compound	space group	system	functional	remark	calculated band gap [eV]	measured
ScRu3C	Pm-3m	-	r2SCAN meta-GGA	-	0.00	-
ordered CuIn0.5Ga0.5SeS	Fmm2, #42	-	HSE06 hybrid DFT	-	1.09	CuIn0.5Ga0.5SeS (alloy, I-42d): band gap 1.56 eV (nanostructure, 295 K, optical absorption)
AgSeO3	P21/m, #11	+4.5% biaxial strain parallel to (001), zero out-of-plane strain	HSE06 hybrid DFT	doubtful: two programs disagree under PBEsol	2.24	-
SnPtTe3S	P3m1, #156	-	r²SCAN+SOC	-	0.00	-
AlMgY	Imma, #74	at the lattice parameters of CaMgAl	optB88-vdW	-	0.00	-
MgB2Se2S2	Cm, #8	-	B3LYP+SOC	-	3.08	-
ordered Mg0.5Hg0.5O	R-3m, #166	uniaxial [0001] strain of -1.2%	DD-RSH-CAM	-	4.16	-
TiPtSi	F-43m	at 8 GPa	DFT-LDA	-	0.90	-